Simulation summary

r2SCAN meta-GGA run on monoclinic MgAu₂GeS₂Se₂ [C2, #5] finished: calculated minimum vertical band gap = 1.483 eV
LDA+SOC run on hexagonal KIF₂ [P6₃/mmc, #194], (101̄0)-plane biaxial strain: -1.5% finished: calculated minimum vertical band gap = 0.963 eV
DFT-LDA run on rock-salt CaO [Fm-3m], +1% biaxial strain in the (110) plane finished: calculated minimum vertical band gap = 3.836 eV; vs experimental value: unstrained CaO (NaCl structure, Fm-3m): smallest direct gap = 6.88 eV (2 K, at X)
HSE06 hybrid DFT run on CaSn2Se3 [P-3m1] finished: calculated minimum vertical band gap = 0.721 eV
rVV10 run on monoclinic C₃IN [P2₁/m, #11] finished: calculated minimum vertical band gap = 2.912 eV
HSE06 hybrid DFT run on BaZrO3 [I4/mcm], +3% shear strain between [110] and [001] finished: calculated minimum vertical band gap = 4.623 eV; vs experimental value: unstrained BaZrO3 (cubic perovskite, Pm-3m): smallest direct gap = 4.86 eV (UV-visible transmittance)
HSE06 hybrid DFT run on monoclinic Cs₂BaCd₂Se₄ [C2/m, #12], under uniaxial strain of +1.2% in the [100] direction finished: calculated minimum vertical band gap = 2.391 eV
evGW0@r²SCAN run on trigonal Ba₂SrO₃ [P3̄m1, #164] finished: calculated minimum vertical band gap = 4.047 eV
r²SCANh run on tetragonal MgHgGe₂As₄ [I4̄, #82], under uniaxial strain of -1.2% in the [001] direction finished: calculated minimum vertical band gap = 0.788 eV, E_strain = 0.541 meV/atom, longitudinal stress in uniaxial tension (+) or compression (−) = -0.576 GPa
DD-r²SCANH run on cubic ordered Zr₀.₇₅Ti₀.₂₅O₂ [P4̄3m, #215] finished: calculated minimum vertical band gap = 5.681 eV
DFT (PBEsol) run on Mg3BN3 [P63/mmc], -1% biaxial strain in the (0001) plane finished: calculated minimum vertical band gap = 1.401 eV
B3LYP run on orthorhombic AlB₂N₃ [Cmc2₁, #36], (001)-plane biaxial strain: +3% finished: calculated minimum vertical band gap = 6.091 eV
PBEsol+U run on rhombohedral ZnSiN₂ [R3m, #160], at 5 gigapascals finished: calculated minimum vertical band gap = 1.243 eV
DD-r²SCANH run on CuAu-ordered Ga₀.₅Al₀.₅N, at 12 gigapascals finished: calculated minimum vertical band gap = 5.281 eV
DFT (PBEsol) run on rhombohedral CaLa₂ZrO₆ [R3, #146] finished: calculated minimum vertical band gap = 4.455 eV
GW (G0W0 from PBEsol) run on SiSe2 [C2221] finished: calculated minimum vertical band gap = 3.068 eV